DFT results

Within N12, PtNi8 in I4/mmm, tetragonal (ISPIN = 1) is found to have a calculated band gap of 0.00 eV.
TaMnGaC in P-6m2 was studied in DFT-PBEsol, where its calculated band gap equals 0.00 eV.
Within r2SCAN+rVV10, Pb3MgO in Pm-3m, cubic is found to have a volume of 24.7 Å³/atom.
Pt2Ni2CuRu3 in I4mm, tetragonal was studied in DFT-HSE06, where its density of states within about 0.2 eV of the Fermi level equals 0.891 states/eV per atom.
Within HSE06+D3, C16H4Cl4N4 in P-1, triclinic (external pressure of 1 GPa) is found to have a volume of 12.2 Å³/atom. Measurements on C16H4Cl4N4 (P-1) at ambient pressure find a volume of 12.89 Å³/atom (296 K, diffraction).
C4H4N8 in P21/c (at 1 GPa) was studied in rVV10, where its volume equals 9.6 Å³/atom. When C4H4N8 (P21/c) at ambient pressure is measured, the volume is 10.18 Å³/atom (100 K, diffraction).
MgZn4Se2Te3 in R3m (+1% uniaxial strain along [11-20]) was studied in DFT-r2SCAN, where its lattice constant a equals 4.234 Å, its lattice constant c equals 52.19 Å, its density equals 5.046 g/cm³, its mean distance to the nearest neighbour equals 2.558 Å, its shortest distance from Se to its first shell of neighbours equals 2.453 Å and its longest distance from Se to its first shell of neighbours equals 2.557 Å.
Cr2NiSn3 in Cmmm, orthorhombic was studied in DFT-PBEsol, where its volume equals 18.5 Å³/atom.